First-principles data

1. WMoO<sub>2</sub>S<sub>2</sub> [P-6m2], at 4 GPa: DFT (LDA) average volume per atom 13.2 Å³ per atom
2. beta-quartz SiO<sub>2</sub>, at 6 GPa: PET-OMAD-S (machine-learned potential) average volume per atom 13.3 Å³ per atom; vs lab value: SiO2 (P6222) at ambient pressure: volume = 13.23 Å³/atom (diffraction)
3. Ge<sub>3</sub>N<sub>4</sub> [P31c], -1% uniaxial strain along [0001]: DFT-PBE average volume per atom 12.7 Å³ per atom
4. AlB3N4 [P-6m2]: r²SCAN+D3(BJ) average volume per atom 10.7 Å³ per atom
5. BaSrCr<sub>2</sub>O<sub>6</sub> [Fm-3m], +2% biaxial strain in the (001) plane: PET-OMat-S (machine-learned potential) average volume per atom 12.4 Å³ per atom
6. PtNi5Ge2Si4 [Pm], +1.5% biaxial strain in the (010) plane: MACE-MPA-0 (machine-learned potential) average volume per atom 12.7 Å³ per atom
7. CdHgSeTe [P3m1], -2% biaxial strain in the (0001) plane: DFT-r2SCAN average volume per atom 31.6 Å³ per atom
8. CdZnTe<sub>2</sub> [P6<sub>3</sub>mc]: PET-OMat-S (machine-learned potential) average volume per atom 32.9 Å³ per atom
9. La6ZnSnC2 [P4/mmm]: DFT-PBEsol average volume per atom 27.0 Å³ per atom
10. BiScO<sub>3</sub> [Pm-3m]: PET-OMat-S (machine-learned potential) average volume per atom 13.5 Å³ per atom; vs lab value: BiScO3 (C2): volume = 13.73 Å³/atom (diffraction)
11. InSc<sub>3</sub>AlN<sub>5</sub> [Cm]: vdW-DF average volume per atom 11.6 Å³ per atom
12. LaYPt<sub>4</sub>Si<sub>4</sub> [Cmmm], -0.5% uniaxial strain along [100]: DFT-r2SCAN average volume per atom 18.2 Å³ per atom
13. Zr2NbN3 [Immm], +1.2% biaxial strain in the (001) plane: PET-MAD-S 1.6 (machine-learned potential) average volume per atom 11.9 Å³ per atom
14. hcp Au, -0.8% biaxial strain in the (11-20) plane: DFT-PBE average volume per atom 18.0 Å³ per atom; vs lab value: unstrained Au (P63/mmc): volume = 17.77 Å³/atom (diffraction)
15. ZrSiO<sub>4</sub> [Pmn2<sub>1</sub>]: SCAN average volume per atom 10.2 Å³ per atom; vs lab value: ZrSiO4 (I41/amd): volume = 10.90 Å³/atom (diffraction)
16. ScInAl<sub>2</sub>N<sub>4</sub> [P3m1], at 3 GPa: DFT-r2SCAN average volume per atom 12.4 Å³ per atom